Simulation summary

| Crystal | Symmetry | Case | Theory | Calculated E$_{g}$^dir [eV] | expt. |
|---|---|---|---|---|---|
| cubic perovskite KCdF$_{3}$ | - | - | PBE0@PBE | 7.847 | - |
| Cd$_{2}$Zn$_{2}$S$_{3}$Se | P3m1, No. 156 | - | PBE0@PBE | 2.948 | - |
| KLaZrTiO6 | P2/m | at 6 GPa | hybrid DFT (HSE06) | 4.011 | - |
| HfTiS$_{2}$Se$_{2}$ | - | 2D sheet, biaxially strained in plane by +3% | DFT-PBE | 0.367 | - |
| Al$_{5}$GaP$_{6}$ | P31m, No. 157 | - | DFT-PBE | 2.120 | - |
| BiTeCl | - | sheet | hybrid DFT (HSE06) | 2.736 | - |
| wurtzite ZnO | P63mc | +0.75% biaxial strain in the (0001) plane | PBE+D3(BJ) | 0.757 | unstrained ZnO (P63mc): band gap 3.4 eV (0 K) |
| Mg$_{3}$As$_{2}$O$_{8}$ | P2$_{1}$/c, No. 14 | - | mBJ | 6.128 | - |
| GeSi$_{2}$O$_{6}$ | C222, No. 21 | using the TiSi$_{2}$O$_{6}$ cell parameters | DFT-PBEsol | 4.045 | - |
| ZnSnO$_{2}$ | P4mm, No. 99 | - | HSE06@PBE | 2.571 | - |
| RuSe$_{2}$ | Pnnm, No. 58 | - | GW (G₀W₀@PBE) | 1.045 | - |
| HfTiZr2O8 | I-42m | -1.5% uniaxial strain along [001] | GLLB-SC | 5.785 | - |
| cubic antiperovskite Sr$_{3}$NSb | - | - | DFT (r2SCAN) | 0.544 | band gap 1.15 eV (powder, diffuse reflectance) |
| AlGaB$_{4}$N$_{6}$ | Pm, No. 6 | -2% (001) biaxial strain | HSE06@PBE | 3.975 | - |
| Ga$_{2}$B$_{2}$N$_{3}$As | Pmm2, No. 25 | - | HSE06@PBE | 2.473 | - |
| β-quartz GeO$_{2}$ | - | - | HSE06@PBE | 4.889 | GeO2 (rutile, P42/mnm): band gap 4.6 eV |
| TiSnS$_{4}$ | - | 2D sheet, biaxially strained in plane by -1% | hybrid DFT (HSE06) | 1.588 | - |
| KRbCd$_{2}$O$_{3}$ | R-3m, No. 166 | under 2 GPa pressure | hybrid DFT (HSE06) | 0.378 | - |
| BAl$_{2}$N$_{3}$ | Immm, No. 71 | - | HSE06@PBE | 4.711 | - |
| ordered InSe$_{0.5}$S$_{0.5}$ | P-3m1, No. 164 | +0.5% (0001) biaxial strain | HSE06@PBE | 1.172 | - |
| HfZrO4 | P-4m2 | +4.5% shear strain between [001] and [110] | GW (G₀W₀@PBE) | 6.039 | - |
| CsPbBrI$_{2}$ perovskite | P4/mmm, No. 123 | - | DFT (r2SCAN) | 1.745 | - |
| MgCd$_{3}$Zn$_{2}$S$_{6}$ | P3m1, No. 156 | - | HSE06@PBE | 2.396 | - |
| Li$_{6}$Hf$_{2}$O$_{7}$ | C2/c, No. 15 | +3% (001) biaxial strain | DFT-PBE | 4.326 | - |
| defect chalcopyrite CdIn$_{2}$Te$_{4}$ | - | under uniaxial strain of +1.6% in the [001] direction, other dimensions fixed | DFT (LDA) | 0.727 | unstrained CdIn2Te4 (I-4): smallest direct gap 1.25 eV |
| CdZnIn$_{4}$O$_{8}$ | F-43m, No. 216 | uniaxial strain ε = -0.75% along [001] | DFT-PBE | 1.038 | - |
| BiNbO4 | Cmmm | at 16 GPa | HSE03 | 1.761 | BiNbO4 (P-1) at ambient pressure: band gap 3.36 eV (powder, diffuse reflectance) |
| Al$_{7}$InN$_{4}$P$_{4}$ | Cm, No. 8 | +3% (010) biaxial strain | r2SCAN+D3(BJ) | 0.281 | - |
| GeHfO3 | Pm-3m | on the lattice of GeTiO3 | DFT-PBE | 1.898 | - |
| In2GaN3 | Cmc21 | - | DFT-PBE | 0.385 | - |
| monoclinic Cd4SSeTe2 | Pm, monoclinic | P = 2 GPa | r2SCAN+D3(BJ) | 0.630 | - |
| K$_{3}$Cl$_{2}$I | P-6m2, No. 187 | under 4 GPa pressure | HSEsol | 4.508 | - |